First-principles data

MgMnSeTe in Pm (uniaxially strained by +1% along [001]) was studied in DFT (PBEsol), where its volume per atom equals 22.1 A^3/atom.
TaNbS5 in P1 was studied in DFT (PBEsol), where its conduction-band effective mass equals 0.57 mₑ.
InNbO<sub>4</sub> in C2/m was studied in SCAN, where its hole eff. mass (directional harmonic avg.) equals 2.706 mₑ.
Within r²SCAN+D3(BJ), Ga<sub>6</sub>In<sub>2</sub>S<sub>3</sub>Se<sub>5</sub> in P3m1 (uniaxially strained by +1.6% along [11-20]) is found to have a conduction-band effective mass of 0.16 mₑ.
Within DFT (PBE), O<sub>9</sub>Pb<sub>3</sub>SnZr<sub>2</sub> in P4/mmm (P = 4 GPa) is found to have a conduction-band effective mass of 0.29 mₑ.
Within DFT (PBE), V3O2F4 in Pmn21 is found to have a net spin moment of 0.78 μB per atom.
Cu<sub>2</sub>GaO<sub>4</sub>Sc in P-3m1 was studied in PBEsol+U, where its conduction-band effective mass equals 0.43 mₑ.
Within DFT (PBEsol), AsCuSe<sub>2</sub> in I-42d is found to have an energy relative to the R3m phase of 30.56 meV per atom.
Cu<sub>2</sub>GaSe<sub>4</sub>V in I-4 was studied in HSEsol, where its theoretical band gap E<sub>g</sub> equals 1.69 eV.
AlZr<sub>2</sub> in I4/mcm (ε<sub>biax</sub> = +1.6% in the (001) plane, all other strains zero) was studied in DFT (PBEsol), where its near-Fermi-level density of states (DOS, window half-width ≈ 0.2 eV) equals 1.134 states/eV per atom, its ΔE vs. the undeformed cell equals 7.189 meV per atom and its mean in-plane stress σ<sub>∥</sub> (positive = tensile) equals 3.405 GPa.
CuPt in P4/mmm was studied in PET-MAD-S 1.6 (machine-learned potential), where its energy per atom referenced to the CuPt-type structure equals 18.85 meV per atom.
Within r2SCAN meta-GGA, Li2CrNiO4 in Imma is found to have a largest on-site spin moment of 2.570 Bohr magnetons.
Within PBE+D3(BJ), BrHgPSr in Pmm2 (uniaxially strained by +2% along [010]) (remark: without LO-TO splitting) is found to have a highest phonon wavenumber at q = 0 (without LO–TO splitting) of 335 1/cm.
Ba2AlTaO6 in Fm-3m (started as Fm-3m) was studied in RPBE, where its volume per atom equals 13.3 A^3/atom.
monoclinic HfO<sub>2</sub> in P2<sub>1</sub>/c (-1.5% biaxial strain parallel to (001)) was studied in MACE-MPA-0 (machine-learned potential), where its volume per atom equals 11.6 A^3/atom. Measurements on unstrained HfO2 (P21/c) find a volume of 11.53 Å³/atom (diffraction).
Within HSE06 hybrid DFT, Al<sub>2</sub>BN<sub>4</sub>Sb in Cm (P = 5 GPa) is found to have a theoretical band gap E<sub>g</sub> of 0.00 eV.